monoclinic strontium dialuminate (SrAl4O7) (C2/c, No. 15) by CHGNet 0.3.0+D3(BJ) (machine-learned potential) -> average volume per atom 13 Å^3/atom; vs experiment: volume 13.03 Å³/atom (diffraction)